Calculated properties

With PBEsol, we obtain for rock-salt AgF (Fm-3m) a Fermi velocity averaged over the Fermi surface of 2.171 10⁵ m/s.

With r²SCAN, we obtain for SnSi2CGe2 (P3m1, trigonal) (at 10 GPa) a lattice constant a of 3.660 Å, a lattice parameter c of 18.40 Å, a crystallographic density Dx of 5.168 g/cm3, a mean nearest-neighbour distance of 2.158 Å, a shortest center-to-vertex distance in the C coordination polyhedron of 1.869 Å and a longest C bond length in the first coordination shell of 1.869 Å.

With PET-MAD-S 1.6 (machine-learned potential), we obtain for YGaAl2N4 (C2/m) (+1% uniaxial strain along [100]) a strain-induced change in total energy of 1.263 meV atom⁻¹ and a uniaxial stress (tension positive) of 3.995 GPa.

With GFN1-xTB (tight binding), we obtain for Ge5Si3 (P3m1) (+1% biaxial strain in the (0001) plane) a softest optical mode frequency at q = 0 (negative if unstable) of 47.85 cm⁻¹.

With GFN1-xTB (tight binding), we obtain for InGa3N4 (Cm) a bulk modulus K of 92 GPa.

Calculations on Ni2Pt2IrSi4 (P3m1, trigonal) with PBE yield a DOS within ~0.2 eV of EF of 0.433 states/eV per atom.

With PBE, we obtain for Pb3SSeTe (Imm2, orthorhombic) an average volume per atom of 41.8 Å^3/atom.

With LDA, we obtain for ReTaS2Te2 (P3m1, trigonal) (+0.75% biaxial strain in the (0001) plane) a DOS within ~0.2 eV of EF of 0.849 states/eV per atom.

With RPBE, we obtain for hexagonal diamond (carbon) (+1.6% biaxial strain in the (0001) plane, other dimensions held) an electron effective mass of 0.40 m0. When unstrained C (diamond, Fd-3m) is measured, the electron mass is 0.386 m_e (single crystal, conductivity, time-resolved cyclotron resonance).

Calculations on double perovskite strontium magnesium tungstate (I4/m, tetragonal) (+1% uniaxial strain along [001]) with PBE yield a computed direct band gap of 3.165 eV. As measured, unstrained Sr2MgWO6 (I4/m) has an optical gap of 3.6 eV (at room temperature, from the onset of optical absorption).

Calculations on WZrO5 (I4mm, tetragonal) (at 2.5 GPa) with LDA yield a computed band gap Eg of 1.35 eV.

With PBE, we obtain for Al2CuRu (P4/mmm, tetragonal) (-3% biaxial strain in the (100) plane, other dimensions held) a softest optical mode frequency at q = 0 (negative if unstable) of 156.5 cm⁻¹.

With PBEsol, we obtain for TaZrHf2O8 (Amm2, orthorhombic) (-1.5% uniaxial strain along [010]) (remark: doubtful: the average over energy may be far from the value at the Fermi level itself, and can even change the other way) a DOS within ~0.4 eV of EF of 0.326 states/eV per atom.

With PBEsol, we obtain for Sn2ReMoSe8 (P3m1, trigonal) a computed band gap Eg of 0.00 eV.

Calculations on ZrPI (P3m1, trigonal) with r²SCAN+rVV10 yield an electron effective mass of 0.77 m0.

Calculations on Ruddlesden–Popper potassium tetrafluoronickelate(II) (+1.12% shear strain between [100] and [001]) with PBEsol yield a net magnetic moment μ of 0.00 μB per atom.

With PBEsol, we obtain for 4H-ZnS (P63mc) (-2.25% biaxial strain in the (0001) plane, other dimensions held) (remark: without LO-TO splitting) a top zone-centre optical mode of 357 cm⁻¹. Experiment gives unstrained ZnS (F-43m) a highest zone-centre phonon of 277 cm⁻¹ (Raman scattering at room temperature).

With r²SCAN, we obtain for Ti2ZrBa3O9 (Amm2, orthorhombic) (remark: doubtful) a hole conductivity effective mass (directional harmonic mean) of 1.450 m0.

With PBEsol, we obtain for Pd2PtCoSi4 (Pm, monoclinic) (+3% uniaxial strain along [010]) a lattice constant a of 5.380 Å, a lattice parameter b of 3.522 Å, a lattice parameter c of 5.866 Å, a crystallographic density Dx of 8.655 g/cm3, a mean nearest-neighbour distance of 2.354 Å and a shortest center-to-vertex distance in the Si coordination polyhedron of 2.310 Å.

Calculations on SrCaHfSnO6 (I-4) with MACE-MPA-0 (machine-learned potential) yield an E_form of -2.96 eV atom⁻¹.

With PET-OMat-S (machine-learned potential), we obtain for CoFe3B2 (Fmm2, orthorhombic) (+1.6% biaxial strain in the (010) plane) an average volume per atom of 9.1 Å^3/atom.

With PBE, we obtain for CuFeOSe (P3m1) (remark: not the ground state) an average volume per atom of 15.7 Å^3/atom.

With PBE, we obtain for Nb2LiNaO6 (R3, rhombohedral) (-3% uniaxial strain along [0001]) a lattice constant a of 5.432 Å, a lattice parameter c of 13.58 Å, a crystallographic density Dx of 4.474 g/cm3, a mean nearest-neighbour distance of 1.966 Å, a shortest center-to-vertex distance in the O coordination polyhedron of 1.889 Å and a longest O bond length in the first coordination shell of 1.892 Å.

With PBEsol, we obtain for AgLiH2 (R-3m, rhombohedral) an average volume per atom of 9.1 Å^3/atom.

With rigid-ion Morse (force field), we obtain for Sc2GeSiO7 (Cm) an average volume per atom of 12.1 Å^3/atom.

Calculations on Ti2CS2 (I4/mmm, tetragonal) (at 8 GPa) with LDA (remark: doubtful) yield a DOS within ~0.2 eV of EF of 0.299 states/eV per atom.

With r²SCAN, we obtain for In2ScN3 (Cmc21, orthorhombic) (+0.5% uniaxial strain along [001]) an average volume per atom of 15.3 Å^3/atom.

With HSE06, we obtain for a two-dimensional crystal of ferric chloride (remark: not the ground state) a net magnetic moment μ of 1.25 μB per atom.

Calculations on CuNi2Ti (Fm-3m, cubic) with LDA (remark: doubtful: it includes the strain energy of another functional's geometry) yield an E_form of -0.31 eV atom⁻¹.

With r²SCAN, we obtain for NiCo4Si10 (R-3m, rhombohedral) (+4.5% shear strain between [1-100] and [0001]) a DOS within ~0.4 eV of EF of 0.277 states/eV per atom, a strain-induced change in total energy of 6.125 meV atom⁻¹ and a τ of 3.471 GPa.

Calculations on hexagonal gallium phosphide with LDA yield a stiffness matrix element C33 of 199.2 GPa and a stiffness matrix element C44 of 44.67 GPa.

With PBE, we obtain for PtMn3 (Pm-3m, cubic) (remark: not the ground state) a bulk modulus K of 250 GPa. In experiments on it, the bulk modulus is 111 GPa.